Ba₄Ti₃O₁₀ (space group Fmm2) | r²SCAN+rVV10 | elastic shear modulus 60 GPa | E-modulus 153 GPa
CaSnTeO₆ (space group P312) | r²SCAN+rVV10 | K0 112 GPa
BaYCuTe₃ (space group Cmcm) | r²SCAN+rVV10 | K0 42 GPa
ScGaO₃ (space group P6₃cm), (112̄0) surface | r²SCAN+rVV10 | electron affinity at the semilocal level 2.89 eV | E_vac − E_VBM (semilocal DFT) 6.81 eV
NaBiTe₂ (space group R3̄m), (0001) surface | r2SCAN meta-GGA | surface energy per unit area 0.34 J/m²
harmunite (monocalcium ferrite) | r2SCAN meta-GGA | calculated density 4.84 g/cm^3 | E_hull (compound itself excluded from the hull) 19 meV atom⁻¹ | cohesive energy 5.39 eV atom⁻¹; vs lab value: density 4.81 g/cm³
anti-bixbyite trizinc dinitride, Al interstitial defect | r2SCAN meta-GGA (remark: with one Zn atom pushed out of its site) | V(host + one Al atom) − V(host) 20.7 Å³
Rb3Ta(O2)4 (space group I-42m) | r²SCAN+rVV10 | net magnetization 0.00 μB/atom
SrSc4O6 (space group Cmcm) | r2SCAN meta-GGA | K0 159 GPa
Ag₈Cd₃Ge₄WTe₁₂Se₄ (space group Cm), (001) surface | r²SCAN+rVV10 | surface energy per unit area 0.31 J/m²
Ti₃SiN (space group Cmcm), Pd interstitial defect | r2SCAN meta-GGA | V(host + one Pd atom) − V(host) 23.7 Å³ | net spin moment change of the simulation cell after inserting one palladium atom 0.00 Bohr magnetons
tribarium tungstate (Ba₃WO₆) (space group Fm3̄m), element: Li | HSE06 hybrid DFT | mean binding energy of lithium atoms in the host's interstices 0.41 eV | average lithium insertion voltage 0.41 V | volume expansion upon Li insertion 12.8 % | calculated band gap after filling with lithium 0.45 eV
Ti₅Cr (space group Cmmm) | r2SCAN meta-GGA | maximum local magnetic moment 3.18 Bohr magnetons | saturation magnetic polarisation Js 0.00 T | magnitude of the spin polarization at the Fermi level 0.00 % | FM stabilisation energy against the most favourable competing order -48 meV per magnetic atom
ScAl₇Te₁₆O₄₄ (space group P1) | r²SCANh | formation energy per atom -1.74 eV atom⁻¹
ZnBeTe2 (space group I-42d) | r2SCAN meta-GGA | calculated E_gap 2.38 eV
tin(II) oxide carbodiimide (Sn₂O(CN₂)) (space group Pccn) | r²SCAN+rVV10 | elastic shear modulus 23 GPa | E-modulus 55 GPa
BaZnS₂ (space group Pnma) | r2SCAN meta-GGA | elastic shear modulus 27 GPa | E-modulus 70 GPa
Sr₃ZrSn₁₂O₁₆ (space group P1) | r2SCAN meta-GGA | atomic volume 18.8 A^3/atom
strontium metaniobate (SrNb₂O₆) (space group Pbam) | HSE06 hybrid DFT | calculated Eg^dir 4.58 eV; vs lab value: SrNb2O6 (P21/c): band gap 4.18 eV (powder, UV-vis diffuse reflectance absorption edge)
beta-diindium trisulfide, Mg at the In position | the study of a defect (r²SCAN, against HSE06's band edges, with one trapped carrier's self-interaction removed) | energy of formation of the defect with the Fermi energy at the gap centre, in the growth limit that favours it 0.88 eV | ΔHf of the defect at EF = E_VBM + Eg/2 on its energetically preferred site, in its most favorable growth limit 0.62 eV
La3BiS6 (space group R-3) | r2SCAN meta-GGA | elastic shear modulus 18 GPa | E-modulus 50 GPa
Ca₂VO₃ (space group P3̄m1) | r²SCAN+U+rVV10 | K0 141 GPa
Ca4Ti3O10 (space group Pbca), (001) surface | r2SCAN meta-GGA | surface energy per unit area 0.92 J/m²
TiNb₂Si₆ (space group C222) | r2SCAN meta-GGA | elastic shear modulus 145 GPa | E-modulus 340 GPa
Zr₃AsO (space group Cmcm) | r2SCAN meta-GGA | calculated density 7.27 g/cm^3 | E_hull (compound itself excluded from the hull) 62 meV atom⁻¹ | cohesive energy 6.27 eV atom⁻¹ | D(EF) 0.60 per eV per atom
Ge2TeSe (space group Pm), (110) surface | r²SCAN+rVV10 | surface energy per unit area 0.32 J/m²
Al₂Si₄O₁₀(O₂) (space group P1̄) | r²SCAN+rVV10 | K0 56 GPa
Gd6FeBi2 (space group P-62m) | r2SCAN meta-GGA | maximum local magnetic moment 7.52 Bohr magnetons | saturation magnetic polarisation Js 2.05 T | magnitude of the spin polarization at the Fermi level 44 % | FM stabilisation energy against the most favourable competing order -129 meV per magnetic atom
Tl₄Au₆Se₅ (space group P6̄2c) | r²SCANh | net magnetization 0.00 μB/atom
Cs₄AuCl₃ (space group Cmmm) | r²SCAN+rVV10 | atomic volume 42.4 A^3/atom
Y₄ZnSi₃ (space group Pmm2), Mg interstitial defect | r2SCAN meta-GGA (remark: with one Zn atom pushed out of its site) | insertion voltage for a single Mg atom -1.05 V | V(host + one Mg atom) − V(host) 23.0 Å³
MgScGaO4 (space group R3m) | r2SCAN meta-GGA | atomic volume 11.2 A^3/atom